TM gives AgAu5 in P-62m an average volume per atom of 17.1 Å^3/atom. MACE-MPA-0 (machine-learned potential) gives Ge3O8Zn2 in C2/m a G_Hill of 39.42 GPa, a modulus of elasticity (Hill average) of 107.9 GPa, a Poisson's ratio from the Hill-averaged bulk and shear moduli of 0.369, a longitudinal wave velocity of the polycrystalline aggregate of 5.827 km/s, an isotropic aggregate VS of 2.656 km/s and a θD^el of 402.1 K. BEEF-vdW predicts that Cr2V3 in R-3m has a calculated band gap of 0.00 eV. r2SCAN-L gives Cd2SeSn2Te3 in I4/mmm a density of states within about 0.2 eV of the Fermi energy of 0.207 states/eV per atom. PET-MAD-S 1.6 (machine-learned potential) gives AgAs2Ca in P4/nmm (remark: doubtful: it relaxed to a cell whose proportions differ from the given one's by over 8%) a lowest optical phonon frequency at Γ (imaginary shown as negative) of -220.6 cm⁻¹. DFT-LDA predicts that antiperovskite InNSc3 (at a pressure of 4.5 GPa) has an average volume per atom of 16.2 Å^3/atom. In experiments on InNSc3 (Pm-3m) at ambient pressure, the volume is 17.60 Å³/atom (diffraction). SevenNet-l3i5 (machine-learned potential) gives Mn2CrSi in I4/mmm (remark: doubtful: it relaxed to a cell whose proportions differ from the given one's by over 8%) a heat of formation of -0.39 eV per atom. HSE predicts that Na2NbO6Ta in Imm2 has an average volume per atom of 12.3 Å^3/atom. GGA-PBEsol predicts that La4SbScSe2 in P2/m has an average volume per atom of 29.6 Å^3/atom. GGA-PBEsol gives CaNiCoC2 in I-4m2 a lowest optical phonon frequency at Γ (imaginary shown as negative) of 117.0 cm⁻¹. vdW-DF-cx predicts that LaLu5Ni2Ru4 in I4/mmm has a density of states within about 0.4 eV of the Fermi energy of 0.514 states/eV per atom. TASK gives Al4GeS10Zr in Amm2 (+1% (100) biaxial strain) a direction-averaged hole mass mh (harmonic mean) of 0.560 m0. GGA-PBEsol predicts that HgCdSTe in R3m (-2% biaxial strain in the (0001) plane) has a strain energy of 6.237 meV/atom and an average in-plane stress (tensile positive) of -1.631 GPa. OFR2 predicts that Al5Ir3Pt2 in P4/mmm (+1% (001) biaxial strain) (remark: doubtful) has a strain energy of 1.846 meV/atom. HSE gives AgCu4Ru3 in Cm a calculated band gap of 0.00 eV. HSE gives B2 InRh (+1% (110) biaxial strain) a density of states within about 0.2 eV of the Fermi energy of 0.326 states/eV per atom and an average Fermi velocity of 7.286 10⁵ m/s. PET-OMat-S+D3(BJ) (machine-learned potential) gives BiLi6O8Ta in Fmm2 (ε_[010] = -3%, uniaxial) an average volume per atom of 9.5 Å^3/atom. BLYP predicts that TiPt2CoGe2 in P-6m2 has a net magnetic moment μ of 0.14 μB per atom. GGA-PBEsol gives Au2HgSeSiTe3 in P1 (remark: doubtful: the gap is so narrow that the bands may be inverted) an electron effective mass m* of 0.29 m0. mTASK predicts that C3H6S in P21/c (remark: doubtful) has an electron effective mass m* of 5.56 m0. HISS predicts that B2FeIrLu in I-4m2 has an average volume per atom of 12.9 Å^3/atom. HSE predicts that AlGaN4Y2 in C2/m (ε_[010] = -0.5%, uniaxial) has a calculated band gap of 2.16 eV. HSE gives AgAlCoTi in I-4m2 a calculated band gap of 0.00 eV. HSE gives N4Rb2TiW in I-4 (-1% (001) biaxial strain) a calculated band gap of 2.72 eV.